Calculated properties

compound & symmetry & system & theory & remark & result & experiment \\
\hline
MnTiVO4 & Cm & +0.8% biaxial strain in the (010) plane & PBEsol & - & volume per atom 10.3 Å^3/atom & - \\
Na$_{2}$TeCl$_{4}$Br$_{2}$ & I4/mmm & - & OFR2 & - & calculated minimum vertical band gap 2.416 eV & - \\
SnSrBaO$_{4}$ & Cmc2$_{1}$ & - & G0W0+BSE & - & n$_{BSE}$(589 nm) 1.959 & - \\
Ru$_{2}$Co$_{7}$Y$_{3}$ & R$\bar{3}$m & - & HSE06 & - & formation energy from the elements -0.24 eV/atom & - \\
Hf2FeN & P63/mmc & on the lattice of Hf2GaN & r2SCAN & - & mean nearest-neighbour distance 2.422 Å; average of the 12 shortest interatomic distances from the Fe site 3.000 Å & - \\
C14H14N4O4 & P-1 & at 2 GPa & r2SCAN+D3(BJ) & - & longest center-to-vertex distance in the O coordination polyhedron 1.223 Å; volume change -9.794 % & - \\
C$_{2}$H$_{9}$N$_{4}$O$_{4}$P & Cc & under 2 GPa & PET-OMat-S+D3(BJ) (machine-learned potential) & - & volume per atom 8.2 Å^3/atom & C2H9N4O4P (Cc) at ambient pressure: volume 9.31 Å³/atom (293 K, diffraction) \\
Tl$_{2}$Cu$_{3}$SeS & R3m & - & PBEsol & - & formation energy from the elements -0.16 eV/atom & - \\
K3Ag2AuAs2 & C2/m & -2.4% biaxial strain in the (001) plane & r2SCAN & - & volume per atom 26.7 Å^3/atom & - \\
ZrHf$_{3}$Se$_{8}$ & R$\bar{3}$m & - & PBEsol & - & calculated minimum vertical band gap 0.244 eV & - \\
Pd$_{3}$LuB & Pm$\bar{3}$m & - & HISS & - & calculated E$_{gap}$ 0.00 eV & - \\
Zn$_{2}$GeVAs$_{4}$ & I$\bar{4}$2m & - & mBEEF & not the ground state & magnetization M 0.13 μ_B/atom & - \\
Hg3Cd2Se5 & R-3m & - & r2SCAN & - & formation energy from the elements -0.30 eV/atom & - \\
ZrTeFI & R3m & on the lattice of ZrTeHI & r2SCAN+D3(BJ) & - & harmonic mean of the directional hole effective masses 0.512 m_e; VRH shear modulus G 23.83 GPa; VRH-averaged elastic modulus E 63.19 GPa; elastic constant C$_{11}$ 161.2 GPa; elastic constant C$_{12}$ 81.81 GPa & - \\
HTT NiLa$_{2}$O$_{4}$ & - & - & GAM & - & formation energy from the elements -2.25 eV/atom & - \\
ScSi & Pnma & - & r2SCAN & - & density of states within about 0.2 eV of the Fermi energy 0.459 states/eV per atom; VRH shear modulus G 79.45 GPa; VRH-averaged elastic modulus E 191.0 GPa; Poisson's ratio (Voigt–Reuss–Hill average) 0.202; polycrystalline longitudinal elastic wave velocity v$_{l}$ 7.959 km/s; S-wave velocity of the polycrystalline material 4.864 km/s & - \\
YCo2Sb2 & I4/mmm & - & PET-OMat-S (machine-learned potential) & without LO-TO splitting & ω$_{max}$(Γ) 253 cm-1 & - \\
Ge$_{8}$H$_{24}$N$_{6}$NiO$_{4}$ & P$\bar{1}$ & - & PBEsol+DMFT & - & maximum PM-phase persistent d-shell moment 1.801 μB; largest instantaneous d-electron local moment 1.866 μB & - \\
In$_{4}$CuNi$_{7}$ & P$\bar{6}$m2 & - & MACE-MPA-0 (machine-learned potential) & - & formation energy from the elements -0.01 eV/atom & - \\
chalcopyrite MgSiAs2 & I-42d & - & LDA & - & volume per atom 23.2 Å^3/atom & - \\
Li5Si & P-62m & - & SCAN & - & calculated E$_{gap}$ 0.00 eV & - \\
Cu$_{3}$Mo$_{4}$YO$_{12}$ & Im$\bar{3}$ & - & r2SCAN & - & density 6.640 g/cm^3; mean nearest-neighbour distance 2.027 Å; a 7.535 Å; average of the 6 shortest interatomic distances from the Mo site 1.985 Å & - \\
BiBa$_{3}$As$_{4}$ & Immm & - & rVV10 & - & formation energy from the elements -0.85 eV/atom & - \\
CrNaSe$_{2}$ & P$\bar{3}$m1 & under 3 GPa & DSH & - & calculated E$_{gap}$ 1.90 eV & - \\